{"formula": "Mg2ZrS4", "sg": "C2/m", "xc": "r2SCAN meta-GGA", "volume [Å³/atom]": 23}
{"formula": "TaWMo2S8", "sg": "P3m1", "case": "+1.5% biaxial strain in the (0001) plane", "xc": "HSE06+D3(BJ)", "volume [Å³/atom]": 18}
{"formula": "CoPtAl5", "sg": "Cm, No. 8", "xc": "DFT (PBEsol)", "volume [Å³/atom]": 14}
{"formula": "SrPb2Te3", "sg": "P-3m1, No. 164", "xc": "DFT (PBEsol)", "volume [Å³/atom]": 35}
{"formula": "NbRu3", "sg": "P6_3/mmc, No. 194", "xc": "r2SCAN meta-GGA", "volume [Å³/atom]": 15}
{"formula": "LiMoOsAl", "sg": "F-43m, No. 216", "case": "under biaxial strain of +1.2% in the (001) plane", "xc": "HSE06 hybrid DFT", "volume [Å³/atom]": 14}
{"formula": "Sr2Mg2SiGe", "sg": "P4mm", "xc": "mBEEF", "volume [Å³/atom]": 26}
{"formula": "Cs2YbCl4", "sg": "I4/mmm", "case": "-0.75% biaxial strain in the (001) plane", "xc": "SevenNet-0+D3(BJ) (machine-learned potential)", "volume [Å³/atom]": 35}
{"formula": "Pb3SnSeTe3", "sg": "P4/mmm, No. 123", "xc": "DFT (PBEsol)", "volume [Å³/atom]": 32}
{"formula": "HfGeO4", "sg": "Cmmm, No. 65", "case": "under biaxial strain of +3% in the (001) plane", "xc": "vdW-DF-cx", "volume [Å³/atom]": 11, "experiment": "unstrained HfGeO4 (I41/a): volume 10.34 Å³/atom (diffraction)"}
{"formula": "Ba3SrTa2O9", "sg": "P-3m1, No. 164", "case": "under biaxial strain of +1.2% in the (10-10) plane", "xc": "HSE06 hybrid DFT", "volume [Å³/atom]": 16, "experiment": "unstrained Ba3SrTa2O9 (P63/mmc): volume 16.34 Å³/atom (diffraction)"}
{"formula": "ordered Hf0.5Zr0.5MoN2", "sg": "P2/m, No. 10", "xc": "DFT (PBEsol)", "volume [Å³/atom]": 11}
{"formula": "InGaSb2", "sg": "P4/nmm", "xc": "PET-OMAD-S (machine-learned potential)", "volume [Å³/atom]": 25}
{"formula": "WRh4", "sg": "I4/mmm, No. 139", "xc": "MACE-MPA-0 (machine-learned potential)", "volume [Å³/atom]": 15}
{"formula": "MoSi5C6", "sg": "P3m1", "xc": "GFN1-xTB (tight binding)", "volume [Å³/atom]": 12}
{"formula": "PbSiP2", "sg": "I-42d, No. 122", "xc": "HSE06 hybrid DFT", "volume [Å³/atom]": 22}
{"formula": "YRh2B2", "sg": "Fddd, No. 70", "xc": "DFT (PBEsol)", "volume [Å³/atom]": 14}
{"formula": "Ca3Ag2Si", "sg": "P4/mmm", "xc": "DFT (PBEsol)", "volume [Å³/atom]": 23}
{"formula": "V2Rh", "sg": "Fd-3m, No. 227", "xc": "DFT-LDA", "volume [Å³/atom]": 13}
{"formula": "TaFeNiGa", "sg": "I-4m2", "xc": "DFT (PBEsol)", "volume [Å³/atom]": 13}
{"formula": "hcp In", "sg": "P63/mmc", "xc": "DFT (PBEsol)", "volume [Å³/atom]": 26, "experiment": "In (I4/mmm): volume 26.14 Å³/atom (diffraction)"}
{"formula": "SrYSn4", "sg": "I-4m2, No. 119", "xc": "SevenNet-0 (machine-learned potential)", "remark": "doubtful: it relaxed to a cell whose proportions differ from the given one's by over 8%", "volume [Å³/atom]": 31}
{"formula": "Ga3AlPAs3", "sg": "P3m1", "xc": "HSE06 hybrid DFT", "volume [Å³/atom]": 22}
{"formula": "TiCrRu5Ir", "sg": "Amm2, No. 38", "case": "under 4 GPa pressure", "xc": "r²SCAN+SOC", "volume [Å³/atom]": 13}
{"formula": "BaLaAu2Sn2", "sg": "P-3m1, No. 164", "case": "+1.5% [0001] uniaxial strain", "xc": "SevenNet-0 (machine-learned potential)", "volume [Å³/atom]": 30}
{"formula": "NiCoO2", "sg": "R-3m", "case": "+1.2% biaxial strain in the (0001) plane", "xc": "MACE-MPA-0 (machine-learned potential)", "volume [Å³/atom]": 11}
{"formula": "YAu2Al", "sg": "Fm-3m", "xc": "r2SCAN meta-GGA", "volume [Å³/atom]": 20}
{"formula": "ZnN6", "sg": "C2, No. 5", "xc": "PET-MAD-S 1.6 (machine-learned potential)", "volume [Å³/atom]": 14}
{"formula": "ordered Cd0.5Hg0.5S", "sg": "I-42d, No. 122", "xc": "HSE06 hybrid DFT", "volume [Å³/atom]": 26}
{"formula": "WCoPt", "sg": "Imm2, No. 44", "case": "+2% [010] uniaxial strain", "xc": "r2SCAN meta-GGA", "volume [Å³/atom]": 14}
{"formula": "Pb2ZnSe3", "sg": "Cc, No. 9", "xc": "HSE06 hybrid DFT", "volume [Å³/atom]": 30}
{"formula": "TiNbWCu", "sg": "Pmmm, No. 47", "xc": "TM", "volume [Å³/atom]": 15}